Within PBEsol, TaNb₁₁ in Immm (-0.5% biaxial strain in the (010) plane) is found to have a volume of 17.4 Å³ per atom.

Within PET-OMat-S (machine-learned potential), Zr₂HgGa in P4/mmm is found to have a volume of 20.1 Å³ per atom.

NbPbAs in P4/nmm was studied in vdW-DF3-opt1, where its volume equals 21.1 Å³ per atom.

Within r²SCAN, Ni3Te4 in R-3m (at 15 GPa) is found to have a volume of 17.8 Å³ per atom.

Within PBEsol, Nb₈Fe in I4/mmm is found to have a volume of 16.6 Å³ per atom.

Al₉Ga₃N₂ in P-3m1 was studied in PBEsol+SOC, where its volume equals 15.6 Å³ per atom.

Within PBEsol, NaMnO₂ in P2/c (+0.75% uniaxial strain along [001]) is found to have a volume of 10.7 Å³ per atom. In experiments on unstrained NaMnO2 (C2/m), the volume is 10.70 Å³/atom (diffraction).

Within r²SCAN, Y₂NiGe₃ in P6/mmm (+1.5% biaxial strain in the (11-20) plane) is found to have a volume of 20.0 Å³ per atom.

Within r2SCAN+rVV10, Sb₄Se₄TeS in C2/m is found to have a volume of 27.7 Å³ per atom.

Ga₆P₂AsSb₃ in P3m1 (+1% biaxial strain in the (0001) plane) was studied in PBEsol, where its volume equals 25.1 Å³ per atom.

Within rev-vdW-DF2, Zr₂Pt₂Se₅Te₃ in P3m1 is found to have a volume of 24.8 Å³ per atom.

NiRu₇ in P-6m2 (-1% biaxial strain in the (10-10) plane) was studied in GFN1-xTB (tight binding), where its volume equals 13.7 Å³ per atom.